We ran r2SCAN on monoclinic Cs₄Pb₄I₃Cl₉ (#6) and found that its volume is 37 Å³/atom. When Y4Pt4Ga (C2/m) is calculated with SevenNet-0 (machine-learned potential), the frequency of the lowest Γ-point optical mode (negative values denote imaginary frequencies) is 50.11 cm^-1. We ran WC on Pt2CoAl3 (P4/mmm) and found that its electronic DOS in a window of about ±0.2 eV centered on the Fermi energy is 0.620 states/eV per atom. When orthorhombic Mo₂RuNiSi₂ (#46) is calculated with r2SCAN, the theoretical density is 7.420 g/cm3, the nearest-neighbor distance averaged over all atoms is 2.418 angstrom, the unit-cell edge length a is 8.029 angstrom, the cell parameter along the b axis is 8.028 angstrom and the lattice parameter c is 11.33 angstrom. When monoclinic Pb₂Sn₆Se₇S (#8) is calculated with optB88-vdW, the calculated bandgap energy is 0.6 eV. When In2CoAu3Sn3 (P3m1) is calculated with r2SCAN (remark: not the ground state), the magnetic moment per atom is 0.2 μB/atom. We ran OFR2 on monoclinic C₃H₆O (#14) (remark: doubtful: it includes the strain energy of another functional's geometry) and found that its heat of formation is -0.3 eV atom⁻¹. When VPt3 (Pm-3m) is measured, the saturation moment per atom is 0.0253 μB (Cu3Au type, atomically ordered). We ran HSE06 on VPt3 (Pm-3m) (remark: doubtful) and found that its magnetic moment per atom is 0.3 μB/atom. When ZrPt2In (Pm-3m) is calculated with HSE06, the electronic DOS in a window of about ±0.4 eV centered on the Fermi energy is 0.326 states/eV per atom. When triclinic C₆F₈O₄ (#2) (at 4.5 gigapascals) is calculated with TPSSh, the calculated bandgap energy is 3.9 eV. When rhombohedral Ba₂TlSbO₆ (#148) is calculated with AM05 (remark: doubtful), the static relative permittivity is 25. When trigonal RbInBiH (#156) (using the RbGaBiH cell parameters) is calculated with HSE06, the calculated minimum vertical band gap is 0.868 eV. We ran EAM (force field) on hexagonal Pd₂Al₃ (#194) (at 6 gigapascals) (remark: doubtful: it relaxed to a cell whose proportions differ from the given one's by over 8%) and found that its volume is 17 Å³/atom. When rhombohedral Y₂CoCrO₆ (#148) is calculated with WC (remark: doubtful: it includes the strain energy of another functional's geometry), the heat of formation is -2.7 eV atom⁻¹. As measured, UAs2 (P4/nmm) has an ordered moment of 1.61 μB (for U). When orthorhombic uranium diarsenide (#62) is calculated with HSE12s, the electronic DOS in a window of about ±0.4 eV centered on the Fermi energy is 0.111 states/eV per atom, the spin polarization near the Fermi level is 23.47 % and the maximum spin magnetic moment on a single atom is 1.911 Bohr magnetons. In the lab, HfPt3 (P63/mmc) shows a volume of 15.83 Å³/atom (diffraction). We ran r2SCAN on L12 HfPt3 (Pm-3m) and found that its volume is 16 Å³/atom.